Simulation summary

Compound; Symmetry; Functional; Remark; Result; experimental value
Mg2Pb2Li2O5; #164; MACE-MPA-0 (machine-learned potential); -; c44 48.54 GPa; -
wurtzite mercury telluride; #186; WC; doubtful; "c44 10.89 GPa; VRH Poisson's ratio 0.361; longitudinal acoustic velocity (polycrystalline average) 2.726 km/s; isotropic aggregate V_S 1.269 km/s; Debye temperature derived from elastic moduli 130.5 K"; "HgTe (F-43m): Poisson's ratio 0.344 (isotropic average of measured elastic constants), longitudinal speed of sound 2.76 km/s (298 K); HgTe (sphalerite, F-43m): Debye temperature 141 K"
GeSb2S4; R-3m; SevenNet-l3i5 (machine-learned potential); -; "c44 3.98 GPa; VRH Poisson's ratio 0.326"; -
Ge5S2Se2Te; #166; PET-OMat-S (machine-learned potential); -; c44 39.92 GPa; -
NbVC2; #123; PET-MAD-S 1.6 (machine-learned potential); -; c44 111.1 GPa; -
MnGeSeTe; #160; MACE-MPA-0 (machine-learned potential); not the ground state; "c44 13.11 GPa; VRH Poisson's ratio 0.324; longitudinal acoustic velocity (polycrystalline average) 3.386 km/s; isotropic aggregate V_S 1.729 km/s; Debye temperature derived from elastic moduli 200.1 K"; -
Fe17Th2; #166; MACE-MPA-0 (machine-learned potential); -; "c44 57.55 GPa; VRH Poisson's ratio 0.313; longitudinal acoustic velocity (polycrystalline average) 4.649 km/s; isotropic aggregate V_S 2.425 km/s; Debye temperature derived from elastic moduli 336.0 K"; -
BaSrZr2O6; Amm2; rigid-ion Morse (force field); doubtful; "c44 75.59 GPa; VRH Poisson's ratio 0.263; longitudinal acoustic velocity (polycrystalline average) 7.429 km/s; isotropic aggregate V_S 4.211 km/s; Debye temperature derived from elastic moduli 570.7 K"; -